DFT results

When Ti5NbCu6 [Immm] is calculated with GGA-PBEsol, the lowest optical phonon at the zone centre (negative if imaginary) is -28.89 cm⁻¹. We ran WC on LaPdMnGe2 [I-4m2] (spins 120° spiral) (remark: doubtful) and found that its energy relative to the parallel start is 21.48 meV per Mn atom. We ran TM on CoNi2Se4 [C2/m] and found that its density of states within about 0.2 eV of the Fermi level is 0.609 states/eV per atom. When CuMn₂Zr₃ [Cmmm, No. 65] is calculated with PET-OMat-S (machine-learned potential), the volume is 16.6 Å³ per atom. When O₆Ru₂V [P4₂/mnm, No. 136] is calculated with PET-OMat-S (machine-learned potential) (remark: doubtful: it relaxed to a cell whose proportions differ from the given one's by over 8%), the shear modulus (Hill average) is 100.0 GPa, the Young's modulus (Hill average) is 260.1 GPa, the elastic constant C11 is 274.9 GPa, the elastic constant C12 is 190.1 GPa, the elastic constant C13 is 162.9 GPa and the elastic constant C33 is 381.3 GPa. We ran GGA-PBEsol on Rb₃TaTe₄ [I-43m, No. 217] (ε_biax = +1.2% in the (001) plane) and found that its electron effective mass is 0.78 electron masses. When Ga₅La₃O₁₄Sn [P321, No. 150] (ε_biax = -1% in the (0001) plane) is calculated with HSE, the strain normal to the (0001) plane is 0.751 %. When Al₆Co₃Cu [P3m1, No. 156] is calculated with MACE-MPA-0 (machine-learned potential), the shear modulus (Hill average) is 78.71 GPa, the Young's modulus (Hill average) is 197.5 GPa, the elastic constant C11 is 227.5 GPa, the elastic constant C12 is 84.11 GPa, the elastic constant C13 is 74.98 GPa and the elastic constant C33 is 288.1 GPa. When MnNRhSr₂ [P4/mmm, No. 123] is calculated with r²SCAN, the elastic constant C13 is 35.91 GPa, the elastic constant C33 is 252.1 GPa, the elastic constant C44 is 36.14 GPa, the largest spin moment on one atom is 4.278 μB, the Poisson's ratio (Hill average) is 0.268 and the longitudinal speed of sound in a polycrystal is 4.577 km/s. When Al₅Zn [Pmma, No. 51] is calculated with HSE (remark: doubtful: it includes the strain energy of another functional's geometry), the formation energy is 0.06 eV per atom. When RuV₄W [P4/mmm, No. 123] is calculated with RPA@r2SCAN, the formation energy is -0.22 eV per atom. We ran GGA-PBEsol on a nanosheet of VS₂ (vanadium disulfide) (in the TaS₂ lattice) and found that its work function is 5.68 eV. We ran HSE on Ru₂Y₃Zn₄ [C2/m, No. 12] and found that its density of states within about 0.2 eV of the Fermi level is 0.435 states/eV per atom. When Sr [Im-3m] is calculated with r2SCAN+rVV10, the density of states within about 0.2 eV of the Fermi level is 1.504 states/eV per atom and the mean Fermi velocity is 2.850 10⁵ m/s. When Lu6Al2O [Fm-3m] is calculated with GGA-PBEsol, the density of states within about 0.2 eV of the Fermi level is 0.778 states/eV per atom. When SeTe₂Y₄ [R-3m, No. 166] is calculated with r²SCAN, the elastic constant C33 is 101.6 GPa, the elastic constant C44 is 41.69 GPa, the Poisson's ratio (Hill average) is 0.276, the longitudinal speed of sound in a polycrystal is 4.284 km/s, the transverse speed of sound in a polycrystal is 2.384 km/s and the elastic Debye temperature is 257.0 K. When As₃GaIn₃P [P3m1, No. 156] (ε_biax = +0.75% in the (0001) plane) is calculated with r²SCAN, the volume is 26.7 Å³ per atom. We ran GGA-PBEsol on HfIrNiSi₂ [Cccm, No. 66] and found that its volume is 14.2 Å³ per atom. We ran r²SCAN on Ir₇Nb₅ [Pmm2, No. 25] (at 12 GPa) and found that its longest distance from Ir to its first shell of neighbours is 2.871 Å and its change in volume is -3.802 %. When CuPt₄Ti [F-43m, No. 216] (in the TiCo₄Cu lattice) is calculated with r²SCAN, the Poisson's ratio (Hill average) is 0.363, the longitudinal speed of sound in a polycrystal is 7.239 km/s, the transverse speed of sound in a polycrystal is 3.357 km/s and the elastic Debye temperature is 491.7 K. We ran PBEsol+DMFT on Ti (titanium) [Pm-3n, No. 223] and found that its largest lasting moment of a d shell in the paramagnet is 0.462 μB, its largest instantaneous moment of a d shell is 1.722 μB and its mass enhancement of the quasiparticles is 1.353. When Pb₁₄SiSn [R3m, No. 160] is calculated with GGA-PBEsol, the volume is 39.3 Å³ per atom. When LaAu2Li2 [I4/mmm] (-0.8% biaxial strain in the (001) plane) is calculated with HISS+SOC, the theoretical band gap is 0.00 eV. We ran HSE on Mo₆Ni₂Pt [P-3m1, No. 164] and found that its density of states within about 0.2 eV of the Fermi level is 0.750 states/eV per atom. We ran SCAN+rVV10 on hcp Pt [P63/mmc] and found that its volume is 14.9 Å³ per atom. As measured, Pt (Fm-3m) has a volume of 15.08 Å³/atom (diffraction). When NbTa4PtAl2 [Pm] (on the lattice of NbMo4PtAl2) is calculated with r²SCAN, the density of states within about 0.2 eV of the Fermi level is 0.458 states/eV per atom. When Al₄As₅In₂Sb [P3m1, No. 156] is calculated with SCAN+rVV10, the hole mass (harmonic mean over directions) is 0.212 m_e. When Pt₃Ru [Pm-3m, No. 221] is calculated with GGA-PBEsol, the formation energy is 0.06 eV per atom. We ran HSE on Al₃LaPd₂RhY₂ [Amm2, No. 38] and found that its density of states within about 0.2 eV of the Fermi level is 0.497 states/eV per atom. We ran HSEsol on CrPd2Ag [P4/mmm] (at 16 GPa) and found that its volume is 13.8 Å³ per atom. We ran r2SCAN-L on CN₅NbTaW₄ [Pm, No. 6] (remark: doubtful: it includes the strain energy of another functional's geometry) and found that its formation energy is -0.58 eV per atom. When GeTiSe3 [R-3] is calculated with r2SCAN+D3(BJ), the magnetic moment is 0.10 μB per atom.